PBE gives tetragonal TiHf₂C₂N (I4mm) (remark: doubtful: it includes the strain energy of another functional's geometry) a heat of formation of -1.31 eV atom⁻¹.

LDA gives PbSnCSe (R3m) a heat of formation of 0.62 eV atom⁻¹.

SCAN predicts that hexagonal PtSi (platinum monosilicide) (P6₃/mmc) (remark: doubtful: it includes the strain energy of another functional's geometry) has a heat of formation of -0.75 eV atom⁻¹. In experiments on PtSi (Pnma), the formation enthalpy is -120 kJ/mol (298.15 K).

PBEsol gives rhombohedral As₂FeAlSe₆ (R3m) a heat of formation of -0.08 eV atom⁻¹.

PBEsol predicts that tetragonal MgFe₂O₄ (magnesium ferrite) (I4₁/amd) has a heat of formation of -1.66 eV atom⁻¹. In experiments on MgFe2O4 (magnesioferrite, Fd-3m), the formation enthalpy is -1427 kJ/mol, or -2.1135 eV/atom (298.15 K).

PBE gives hexagonal Li₃CoAl₉Si₅ (P6̄2m) a heat of formation of -0.17 eV atom⁻¹.

PBE gives PbSrTi2O6 (P4/mmm) a heat of formation of -2.73 eV atom⁻¹.

PBEsol gives trigonal LiBS₂ (lithium metathioborate) (P3m1) (remark: doubtful: it includes the strain energy of another functional's geometry) a heat of formation of -0.57 eV atom⁻¹.

LDA predicts that cubic ordered ZnTe₀.₇₅Se₀.₂₅ (P4̄3m) has a heat of formation of -0.47 eV atom⁻¹.

PET-OMat-S+D3(BJ) (machine-learned potential) predicts that monoclinic ordered Hf₀.₇₅Zr₀.₂₅S₁.₂₅Se₀.₇₅ (Cm) has a heat of formation of -1.56 eV atom⁻¹.

r²SCAN+rVV10 predicts that hexagonal Mo₃TiS₈ (P6̄m2) (remark: doubtful: it includes the strain energy of another functional's geometry) has a heat of formation of -1.13 eV atom⁻¹.

PBEsol predicts that rhombohedral ordered MgS₀.₆Se₀.₄ (R3m) has a heat of formation of -1.33 eV atom⁻¹.

PBEsol predicts that tetragonal LiInO₂ (lithium indate) (P4/mmm) has a heat of formation of -1.47 eV atom⁻¹.

PBE gives cubic KOs₂S₆ (Fd3̄m) a heat of formation of -0.07 eV atom⁻¹.

PBEsol predicts that monoclinic ordered Hf₀.₅Zr₀.₂₅Ti₀.₂₅N (P2/m) has a heat of formation of -1.89 eV atom⁻¹.

SevenNet-l3i5 (machine-learned potential) predicts that a sheet of Hf2S3Se has a heat of formation of -1.53 eV atom⁻¹.

PBE gives monoclinic LuNbO₄ (lutetium orthoniobate) (P2/c) a heat of formation of -3.22 eV atom⁻¹.

PBE gives Sr3Pt2O7 (C2/m) (remark: doubtful: it includes the strain energy of another functional's geometry) a heat of formation of -1.61 eV atom⁻¹.

PBEsol gives hexagonal Sc₂LuAlO₆ (P6̄m2) a heat of formation of -3.32 eV atom⁻¹.

PET-OMAD-S (machine-learned potential) predicts that rhombohedral AuPd₄ (R3̄m) has a heat of formation of -0.01 eV atom⁻¹.

PET-OMat-S (machine-learned potential) gives KBi2 (Fd-3m) a heat of formation of -0.31 eV atom⁻¹.

PBE+D3 predicts that orthorhombic Sr₂ZnBi₂ (Ibam) has a heat of formation of -0.71 eV atom⁻¹.

BLYP gives WC-type tantalum monocarbide a heat of formation of -0.33 eV atom⁻¹. When TaC (Fm-3m) is measured, the formation enthalpy is -35 kcal/mol (298 K).

MACE-MPA-0 (machine-learned potential) gives cubic Be₄TeO₇ (F4̄3m) a heat of formation of -2.33 eV atom⁻¹.